- Ba14Cu2In4N7 [P2/m]: r2SCAN+rVV10 average atomic basin volume of barium from Bader analysis 31.0 Å³, average atomic basin volume of copper from Bader analysis 20.4 Å³, average atomic basin volume of indium from Bader analysis 44.4 Å³, average atomic basin volume of nitrogen from Bader analysis 18.8 Å³
- NaPO3NH3 [P63]: r²SCAN rms vibrational amplitude of sodium along a single axis at T = 298 K 0.112 Å, rms vibrational amplitude of phosphorus along a single axis at T = 298 K 0.085 Å, rms vibrational amplitude of oxygen along a single axis at T = 298 K 0.107 Å, rms vibrational amplitude of nitrogen along a single axis at T = 298 K 0.098 Å, rms vibrational amplitude of hydrogen along a single axis at T = 298 K 0.150 Å
- orthorhombic MnFeCo$_6$ [Amm2]: r2SCAN with spin–orbit coupling m$_{orb}$(Mn) for M ∥ a 0.016 μ_B, m$_{orb}$(Fe) for M ∥ a 0.053 μ_B, orbital moment μ$_L$ of Mn for b-axis magnetisation 0.015 μ_B, orbital moment μ$_L$ of Fe for b-axis magnetisation 0.052 μ_B
- monoclinic CuNb$_{13}$O$_{33}$ [C2/m], V$_{\mathrm{O}}$, 4i, frac. coords. 0.2 0 0.53, growth conditions minimizing the defect's E$_{form}$: r2SCAN with HSE06 band edges (remark: further charges may be stable; By its imaginary polar vibration the perfect crystal would distort at 0 K, and these numbers are for the undistorted form) formation energy with the Fermi level at midgap 1.02 eV
- orthorhombic Cr$_2$ZrO$_8$ [Pmn2$_1$]: r²SCAN root-mean-square displacement of chromium atoms along a at 298 K 0.106 Å, √⟨u_b²⟩ of Cr at 298 K 0.132 Å, 298 K rms displacement ⟨u_c²⟩^(1/2) of chromium atoms 0.130 Å, root-mean-square displacement of zirconium atoms along a at 298 K 0.088 Å, √⟨u_b²⟩ of Zr at 298 K 0.126 Å, 298 K rms displacement ⟨u_c²⟩^(1/2) of zirconium atoms 0.105 Å
- triclinic EuCoF$_6$ [P$\bar{1}$]: HSE largest unsigned sphere-projected magnetic moment among europium sites 5.85 μ_B, largest unsigned sphere-projected magnetic moment among cobalt sites 3.22 μ_B, largest unsigned sphere-projected magnetic moment among fluorine sites 0.12 μ_B
- kermesite (Sb2OS2) [P-1], electrons: HSE06 with spin–orbit coupling S at carrier concentration 1e+21 cm⁻³ and T = 300 K -14 uV/K
- orthorhombic Zr$_4$Ni$_3$Ir [Pmm2]: r²SCAN electric field gradient V$_{zz}$ at Ir 25.9 ×10²¹ V/m², EFG asymmetry (Ir) 0.63, size of the Ir NMR quadrupolar coupling C$_Q$ 510 MHz, highest-frequency Ir NQR line 272 MHz
- Sb$_2$TeSe$_2$(0001) [R3m]/Ba$_2$SnO$_4$(001) [I4/mmm] interface: r2SCAN+rVV10 with HSE06 band edges (remark: this method missed its lab check) valence band offset ΔE$_v$ (positive if lower in Ba$_2$SnO$_4$) 0.53 eV
- CuGa$_2$ on Ga$_2$AsSb(110): r2SCAN with HSE06 band edges (remark: this method failed its lab check) p-type Schottky barrier height 0.16 eV
- Na2MgSiO4 [Pna21], at 300 K: r²SCAN lattice thermal conductivity κ$_L$ in the a direction 1.2 W/(m·K)
- Y2MnCo2 [Immm]: r2SCAN with spin–orbit coupling orbital moment of Y for c-axis magnetisation -0.002 μ_B, orbital moment of Mn for c-axis magnetisation 0.011 μ_B, m$_{orb}$(Y) for M ∥ a 0.004 μ_B, m$_{orb}$(Mn) for M ∥ a 0.005 μ_B
- monoclinic Eu$_3$V$_2$O$_8$ [C2]: r2SCAN+U Curie temperature 16 K, mean-field ordering temperature 29 K, Curie-Weiss temperature θ$_{CW}$ 21 K, magnon energy bandwidth 4.2 meV, spin wave stiffness D 3.0 meV Å², micromagnetic exchange constant 0.14 pJ/m
- rhombohedral Ti$_4$Pd$_2$Zn [R$\bar{3}$m]: r²SCAN Curie-Weiss temperature θ$_{CW}$ 310 K
- orthorhombic HfMnAs [Pnma]: r2SCAN with spin–orbit coupling m$_{orb}$(Hf) for M ∥ a 0.014 μ_B, m$_{orb}$(Mn) for M ∥ a 0.047 μ_B, orbital moment μ$_L$ of Mn for b-axis magnetisation 0.047 μ_B
- Ba4LaRu3O12 [C2/m]: r²SCAN Curie-Weiss temperature θ$_{CW}$ -327 K
- hexagonal Mg$_5$Au$_3$Zn [P6$_3$/mcm], Mössbauer hyperfine parameters of 197Au: r²SCAN electric quadrupole splitting at the gold nucleus -1.09 mm/s, electric field gradient V$_{zz}$ at Au -9.05 ×10²¹ V/m², EFG asymmetry (Au) 0.94
- corundum (Al$_2$O$_3$), (Hf$_{\mathrm{Al}}$–Cl$_{\mathrm{O}}$) defect complex: HSE (remark: the host may rearrange around Cl_O–Hf_Al(-2); Cl_O–Hf_Al(-1) is lower with its parts further apart) metastable E(-/2-) - E$_{VBM}$ 6.98 eV, metastable E$_{CBM}$ - E(-/2-) 1.13 eV
- tetragonal LaVON [P4/nmm]: r²SCAN light transmittance τ$_v$ of a 10 nm layer 58 %
- WNi6Ir [Fmmm]: r²SCAN EFG asymmetry (W) 0.18, electric field gradient V$_{zz}$ at Ir 7.14 ×10²¹ V/m², EFG asymmetry (Ir) 0.64, size of the Ir NMR quadrupolar coupling C$_Q$ 141 MHz, highest-frequency Ir NQR line 75.1 MHz
- CoNi2Pt9 [P4/mmm]: r2SCAN with spin–orbit coupling orbital moment of Co for c-axis magnetisation 0.055 μ_B, orbital moment of Ni for c-axis magnetisation -0.005 μ_B, m$_{orb}$(Co) for M ∥ a 0.059 μ_B, m$_{orb}$(Ni) for M ∥ a -0.003 μ_B
- monoclinic Li$_4$ScOsO$_6$ [C2], Mössbauer hyperfine parameters of 189Os: r²SCAN e²qQ for Os -1.25 mm/s, electric field gradient V$_{zz}$ at Os -1.76 ×10²¹ V/m², EFG asymmetry (Os) 0.47
- SiC [P63mc], holes: r2SCAN with spin–orbit coupling S at carrier concentration 1e+19 cm⁻³ and T = 900 K 544 uV/K, S at carrier concentration 1e+20 cm⁻³ and T = 900 K 347 uV/K, S at carrier concentration 1e+21 cm⁻³ and T = 900 K 162 uV/K
- tetragonal Fe$_2$Rh$_5$Ir [I4/mmm], Mössbauer hyperfine parameters of 193Ir: r²SCAN electric quadrupole splitting at the iridium nucleus -0.38 mm/s, electric field gradient V$_{zz}$ at Ir -2.34 ×10²¹ V/m², EFG asymmetry (Ir) 0.64
- Cu3O4 [P21/c]: HSE calculated electronic band gap 0.39 eV
- La4MgIn2 [R-3m]: r²SCAN T$_N$ 53 K, mean-field ordering temperature 170 K, Curie-Weiss temperature θ$_{CW}$ 165 K
- orthorhombic CaTi$_2$O$_5$ [Pbam]: GW (G0W0 from r2SCAN) calculated electronic band gap 4.46 eV
- CrNi12Ge3 [P4/mmm]: r2SCAN with spin–orbit coupling anisotropy constant K -0.057 MJ/m³, magnetocrystalline energy -0.063 meV per magnetic atom
- Nb5Mo4Mn [P4/mmm]: r²SCAN (remark: With all its spins parallel, the crystal lies 18 meV per spin above this order in r2SCAN, which is far more than in the model. So its spins don't follow the model, and none of these values can be relied on) mean spins by Hirshfeld partitioning (Mn) 2.57 μB
- Ti2MoIr [P4/mmm]: r²SCAN electric field gradient V$_{zz}$ at Ir 24.4 ×10²¹ V/m², EFG asymmetry (Ir) 0.00, size of the Ir NMR quadrupolar coupling C$_Q$ 482 MHz, highest-frequency Ir NQR line 241 MHz
- tetragonal ThFe$_2$Ge$_2$ [I4/mmm]: r2SCAN with spin–orbit coupling μ$_{orb}$ of Fe (spins ∥ [110]) 0.098 μ_B
- orthorhombic alpha-CuSCN, using the r²SCAN-relaxed structure: G0W0 from r2SCAN calculated lowest direct bandgap 4.02 eV [experimental value: CuSCN (rhombohedral beta-CuSCN, R3m): smallest direct gap 3.84 eV (film, UV-vis absorption)]